| formula | space group | system | method | remark | result | observed |
|---|---|---|---|---|---|---|
| orthorhombic GePt2Si | Pmn2_1, no. 31 | - | r²SCAN | - | density of states within about 0.2 eV of the Fermi level 0.233 states/eV per atom | - |
| rhombohedral Al5B2P7 | R3m, no. 160 | - | GGA-PBEsol | - | volume 17.9 Å³ per atom | - |
| tetragonal Hf2O6PbSn | P4/mmm, no. 123 | - | GGA-PBEsol | doubtful | electron effective mass 0.25 electron masses | - |
| cubic Cu2NiSn | F-43m, no. 216 | pressurized to 10 GPa | GGA-PBEsol | - | density of states within about 0.2 eV of the Fermi level 0.365 states/eV per atom; mean Fermi velocity 8.770 10⁵ m/s | - |
| orthorhombic Ga3InN5Y | Imm2, no. 44 | - | MACE-MPA-0 (machine-learned potential) | - | lowest optical phonon at the zone centre (negative if imaginary) -275.5 cm⁻¹ | - |
| trigonal CdMgS2 | P3m1, no. 156 | uniaxially strained by -0.5% along [1-100] | PET-OMat-S (machine-learned potential) | - | volume 24.6 Å³ per atom | - |
| NbRuCoAg | Pmmm | - | MACE-MPA-0 (machine-learned potential) | doubtful: it relaxed to a cell whose proportions differ from the given one's by over 8% | formation energy 0.16 eV per atom | - |
| ZrNb5CN5 | P4mm | -0.8% uniaxial strain along [001] | GGA-PBEsol | - | calculated band gap 0.00 eV | - |
| Cu2O | Pn-3m | +2.4% biaxial strain in the (110) plane | GGA-PBE | - | volume 13.4 Å³ per atom | unstrained Cu2O (Pn-3m): volume = 12.97 Å³/atom (diffraction) |
| orthorhombic Ca2Cu3O6Sr | Cmmm, no. 65 | - | r²SCAN | - | density of states within about 0.4 eV of the Fermi level 0.177 states/eV per atom | - |
| tetragonal O5V2 | I4/mmm, no. 139 | - | MACE-MPA-0 (machine-learned potential) | - | volume 16.0 Å³ per atom | O5V2 (Pmmn): volume = 12.80 Å³/atom (292 K, diffraction) |
| tetragonal ClCs2F | P4/mbm, no. 127 | cell parameters taken from Cs2FBr | SevenNet-0 (machine-learned potential) | without LO-TO splitting | highest zone-center phonon 183 cm⁻¹ | - |
| trigonal Bi3SeTe2 | P3m1, no. 156 | -1.6% equibiaxial strain in (0001) | GFN1-xTB (tight binding) | - | volume 29.2 Å³ per atom | - |
| MgCu3O4 | P3m1 | - | GGA-PBE | doubtful: it includes the strain energy of another functional's geometry | formation energy -0.87 eV per atom | - |
| rhombohedral Li2Ni3O8Ta | R-3m, no. 166 | - | PBE+U | - | volume 10.6 Å³ per atom | - |
| tetragonal O6RuSnSr2 | P4/mmm, no. 123 | - | SevenNet-0 (machine-learned potential) | - | lowest optical phonon at the zone centre (negative if imaginary) 47.98 cm⁻¹ | - |
| MoSSe | - | nanosheet | GGA-PBE | - | mean distance to the nearest neighbour 2.453 Å; height between the outermost atoms 3.443 Å; lattice constant a 5.623 Å; mean distance from the Mo site to its 6 nearest neighbours 2.477 Å | - |
| La8Fe4O17 | C2 | - | PBE+U | - | volume 14.0 Å³ per atom | - |
| tetragonal Ca3O4Zn | P4/mmm, no. 123 | - | GGA-PBEsol | - | density 4.097 g/cm³; mean distance to the nearest neighbour 2.213 Å; lattice constant a 3.318 Å; lattice constant c 9.192 Å; mean distance from the Zn site to its 6 nearest neighbours 2.283 Å | - |
| tetragonal Cr2MoO12Pb4W | I4/mmm, no. 139 | - | GGA-PBE | not the ground state; doubtful | volume 12.7 Å³ per atom | - |
| hexagonal TiZn2 | P6_3/mmc, no. 194 | uniaxially strained by -1.5% along [11-20] | GGA-PBE | - | mean transverse strain 0.352 % | - |
| monoclinic HfN3Zr2 | P2/m, no. 10 | - | SevenNet-0 (machine-learned potential) | without LO-TO splitting | highest zone-center phonon 495 cm⁻¹ | - |
| tetragonal Ge2O6SiZr | P4/mmm, no. 123 | - | GGA-PBE | doubtful: it includes the strain energy of another functional's geometry | formation energy -1.97 eV per atom | - |
| delta′-NNb | P6_3/mmc, no. 194 | uniaxial [0001] strain of +2%, laterally clamped | GGA-PBE | - | density of states within about 0.2 eV of the Fermi level 0.202 states/eV per atom; mean Fermi velocity 4.121 10⁵ m/s; energy relative to the unstrained cell 7.750 meV/atom; uniaxial stress, positive in tension 11.77 GPa | - |